DFT results

trigonal BiTeI (P3m1), sheet, thickness 1 layer by LDA → theoretical band gap 1.49 eV; vs lab value: bulk BiTeI (P3m1): optical gap = 0.39 eV (295 K, absorption)
rhombohedral InBP<sub>2</sub> (11-20) surface (R3m), 7.3 Å thin film by PBEsol → electron affinity 4.48 eV
orthorhombic HfTi<sub>2</sub>VO<sub>8</sub> (Cmm2), Vac<sub>O</sub><sup>×</sup> (site 4 of 4), 24-site supercell by r²SCAN → density of states within about 0.4 eV of the Fermi level 0.095 states/eV per atom, spin polarisation near the Fermi level 91.26 %, net spin moment of the cell 4 μB, largest spin moment on one atom 1.387 μB
MgIn2 (C2/m) by PBEsol → theoretical band gap 0.00 eV
cubic Li<sub>2</sub>O (Fm-3m) by revPBE → theoretical band gap 5.08 eV; vs lab value: optical gap = 6.6 eV (optical absorption)
monoclinic RuCo<sub>6</sub> (100) surface (C2/m), 11.7 Å thin film by PBEsol → density of states within about 0.2 eV of the Fermi level 1.504 states/eV per atom, spin polarisation near the Fermi level -34.91 %, largest spin moment on one atom 1.733 μB
monoclinic ordered SnS<sub>1.75</sub>Se<sub>0.25</sub> (Cm), sheet, layer count 2 by PBE+D3(BJ) (remark: doubtful) → electron affinity 5.32 eV
rhombohedral InGaS<sub>3</sub> (11-20) surface (R3c), 6.4 Å thin film by r2SCAN+D3(BJ)-ATM → electron affinity 4.90 eV
tetragonal Cu<sub>2</sub>GeSe<sub>4</sub> (I-42m) by PBEsol → lattice constant a 5.326 Å, lattice constant c 10.65 Å, density 5.671 g/cm³, mean distance to the nearest neighbour 2.359 Å, shortest distance between two atoms 2.352 Å
orthorhombic WMo<sub>2</sub> (Fmmm) by PBEsol → volume 15.5 Å³/atom
NbW (Cmmm), (010) surface, 11.4 Å film by PBE → mean distance to the nearest neighbour 2.760 Å, distance between the film's outermost nuclei 9.188 Å, shortest distance between two atoms 2.690 Å
tetragonal indium gallium aluminum nitride (InGaAl2N4) (I-4), (100) surface plane, 6.8 Å thick layer by PBE0@PBE → theoretical band gap 1.95 eV